{"compound": "inverse perovskite InNSc₃", "system": "uniaxial strain ε = -3% along [111]", "method": "HISS", "volume [A^3/atom]": 17.2, "experimental value": "unstrained InNSc3 (Pm-3m): volume 17.60 Å³/atom (diffraction)"}
{"compound": "ordered Cs₀.₅Rb₀.₅HCl₂", "space_group": "I422", "method": "hybrid DFT (HSE06)", "calculated Eg (direct) [eV]": 6.691}
{"compound": "Zr2Ge", "space_group": "P4/nmm", "method": "vdW-DF2", "softest optical mode frequency at q = 0 (negative if unstable) [cm-1]": 91.52}
{"compound": "Mo₃TaTi", "space_group": "I4mm", "method": "EAM (force field)", "volume [A^3/atom]": 16.3}
{"compound": "chalcopyrite CuGaTe2", "space_group": "I-42d", "system": "-1.5% uniaxial strain along [110]", "method": "MACE-MPA-0+D3(BJ) (machine-learned potential)", "softest optical mode frequency at q = 0 (negative if unstable) [cm-1]": 56.43}
{"compound": "Ba₂Cu₃Ga", "space_group": "Pmm2", "method": "hybrid DFT (HSE06)", "calculated band-gap energy [eV]": 0.00}
{"compound": "LaYGaSi", "space_group": "Amm2", "method": "SCAN", "volume [A^3/atom]": 24.7}
{"compound": "CsNaLi2Se2", "space_group": "P4mm", "method": "DFT (PBEsol)", "polarization-averaged long-wavelength refractive index": 2.082}
{"compound": "Cu₂Mg₃NiY₆", "space_group": "Cmmm", "method": "WC", "remark": "doubtful: it includes the strain energy of another functional's geometry", "mixing energy relative to MgY₂Cu and MgY₂Ni in the P4/mmm structure [meV per atom]": -4.399}
{"compound": "Pd₂Tl₃", "space_group": "P-3m1", "system": "-2.4% biaxial strain in (10-10), no Poisson relaxation", "method": "DFT (PBEsol)", "remark": "without LO-TO splitting", "ω_max(Γ) [cm-1]": 179}
{"compound": "CdMgSSe₂Zn", "space_group": "C2", "method": "PET-OMAD-S (machine-learned potential)", "Hill-averaged shear modulus GH [GPa]": 18.06, "VRH-averaged elastic modulus E [GPa]": 48.88, "maximum zone-centre vibrational frequency of the computational cell [cm-1]": 335.9, "mixing energy relative to MgCdZnS₃ and MgCdZnSe₃ in the Imm2 structure [meV per atom]": 6.646, "νH": 0.353, "polycrystalline P-wave velocity [km s⁻¹]": 4.218}
{"compound": "NiPZr", "space_group": "P-6m2", "method": "DFT (PBEsol)", "room-temperature resistivity [μΩ·cm]": 38.9}
{"compound": "AlV₂Zn₅", "space_group": "C222", "method": "BLYP", "calculated band-gap energy [eV]": 0.00}
{"compound": "NbZrW", "space_group": "Imma", "system": "on the lattice of NbVW", "method": "DFT (r2SCAN)", "electron-phonon interaction constant lambda": 0.492, "electron mean free path at room temperature [nm]": 4.199}
{"compound": "Au₂SeTe₂", "space_group": "C2/m", "method": "PET-MAD-S 1.6 (machine-learned potential)", "Hill-averaged shear modulus GH [GPa]": 27.35, "VRH-averaged elastic modulus E [GPa]": 73.14, "νH": 0.337, "polycrystalline P-wave velocity [km s⁻¹]": 3.317, "polycrystalline transverse sound velocity [km s⁻¹]": 1.644, "Debye characteristic temperature from elastic data [K]": 190.7}
{"compound": "CuRbS", "space_group": "Cmcm", "method": "r2SCAN+D4", "CBM effective mass [m₀]": 0.48}
{"compound": "Se₂V₃", "space_group": "I4/mmm", "method": "HSE06+D3(BJ)", "calculated band-gap energy [eV]": 0.00}
{"compound": "BeCdP₄Pb₂", "space_group": "I-4", "method": "DFT (r2SCAN)", "remark": "without LO-TO splitting", "ω_max(Γ) [cm-1]": 529}
{"compound": "CdHgSe2", "space_group": "Cm", "method": "HISS", "mixing energy relative to CdSe and HgSe in the P63mc structure [meV per atom]": 1.580}
{"compound": "Ga2B2AsSb3", "space_group": "R3m", "method": "DFT (r2SCAN)", "remark": "without LO-TO splitting", "ω_max(Γ) [cm-1]": 599}
{"compound": "Rb3SbF6", "space_group": "R3", "method": "hybrid DFT (HSE06)", "calculated band-gap energy [eV]": 5.90}
{"compound": "Br₂Cl₂Cs₂Zn", "space_group": "I4/mmm", "method": "DFT (PBEsol)", "bulk modulus B [GPa]": 17}
{"compound": "Ga₂PtRu", "space_group": "P4/mmm", "method": "DFT (PBEsol)", "elastic tensor component C13 [GPa]": 184.0, "elastic tensor component C33 [GPa]": 269.1, "elastic tensor component C44 [GPa]": 74.79, "direction-averaged Drude plasma frequency [eV]": 4.804, "Drude plasma frequency for light polarized in the basal plane [eV]": 4.701, "intraband plasma frequency ωp (E ∥ c) [eV]": 5.003}
{"compound": "PdPtSn₆Sr₂", "space_group": "Amm2", "method": "hybrid DFT (HSE06)", "volume [A^3/atom]": 26.2}